Q: What does PBEsol+SOC give for RuMn5Nb6(0 0 1) [Immm] (6.5 Å thick film)?
A: The vacuum work function is 4.48 eV.

Q: What does MACE-MPA-0 (machine-learned potential) give for CoOsBaO6 [P312] (remark: without LO-TO splitting)?
A: The highest optical phonon frequency at Γ is 678 cm-1.

Task: estimate the r2SCAN+D3(BJ) result for Bi2Sc2Sb2Te9 [Cm] (remark: doubtful: differences from other cells or methods may come from unequal k-meshes, smearings or other settings).
Answer: CBM effective mass 1.05 m_e

Q: What does DFT (r2SCAN) give for a neutral Ga vacancy (next to 10 Al and 2 Ga) in Ga5Al7 [C2/m] (36-atom cell, Al-rich) (remark: doubtful)?
A: The formation energy is 0.41 eV.

Q: What does r2SCAN+rVV10 give for a neutral Ni-on-Ge antisite in Ni5GeS2 [I4/mmm] (32-atom cell) (remark: doubtful)?
A: The electronic density of states near the Fermi level (within about 0.4 eV) is 0.574 states/eV per atom and the net spin magnetic moment per cell is 5.844 μB.

Q: What does HSE12s give for the (100) surface of RbAuS2 [P4/mbm] (15.3 Å film)?
A: The electron affinity is 4.21 eV.

Q: What does r2SCAN+D3(BJ) give for the (110) surface of YSc2Pd3 [P4/mmm] (7.1 Å film)?
A: The electronic density of states near the Fermi level (within about 0.2 eV) is 0.654 states/eV per atom.

Q: What does HISS give for the point defect Ti_La in BiLaRb2S4 [P2/m] (site fraction 1/4) (remark: doubtful)?
A: The calculated largest energy gap near the Fermi level is 2.772 eV.

Task: estimate the DFT (r2SCAN) result for the (010) surface of PdNi2P [Cmcm] (8.3 Å film).
Answer: mean nearest-neighbour distance 2.256 angstrom, slab thickness between the outermost nuclei 7.197 angstrom and minimum distance between any two atoms 2.173 angstrom

Q: What does DFT-PBEsol give for Rb substituting for Ra (5-fold site) in Ra2CaBi2 [Cc] (1 in 12)?
A: The substitution energy is 1.53 eV.

As measured, Mo0.5W0.5Se2 (monolayer, P63/mmc) has an optical gap of 1.65 eV (monolayer, 12 K, photoluminescence).
Task: estimate the hybrid DFT (HSE06) result for the neutral point defect V_Se (site 3 of 4) in MoWSe4 [R3m] (24-atom supercell).
Answer: calculated largest energy gap near the Fermi level 0.609 eV and calculated HOMO-LUMO energy gap ΔE_HL 0.609 eV

Q: What does r2SCAN+SOC give for the neutral point defect V_Ca in IrRuCaSi2 [I-4m2] (25-atom supercell, referenced to the pure elements)?
A: The formation energy is 3.77 eV.